r2SCAN+rVV10 predicts that monoclinic ordered Sb2Se0.5Te2.5 (space group Cm, no. 8) (at 8 gigapascals) has a volume of 26.9 Å³/atom.

PBE gives hexagonal Ni3Pd3Na2Ge4 (space group P6/mmm, no. 191) (+1% axial strain in the [0001] direction) a volume of 16.8 Å³/atom.

PBEsol gives Mg7Sn (space group P-6m2) a volume of 22.5 Å³/atom.

PBEsol predicts that GaPO4 (space group Pnma) has a volume of 10.6 Å³/atom. As measured, GaPO4 (P3121) has a volume of 12.60 Å³/atom (173 K, diffraction).

MACE-MPA-0 (machine-learned potential) predicts that orthorhombic Ba2OBr2 (space group Ibam, no. 72) has a volume of 33.4 Å³/atom.

PBEsol gives tetragonal PdAg2H2 (space group I4/mmm, no. 139) a volume of 10.9 Å³/atom.

PBE predicts that rhombohedral GaInZn3O6 (space group R3m, no. 160) (+2% axial strain in the [0001] direction) has a volume of 12.4 Å³/atom.

PBEsol predicts that hexagonal ordered FeSe0.5Te0.5 (space group P-6m2, no. 187) (remark: doubtful) has a volume of 16.1 Å³/atom.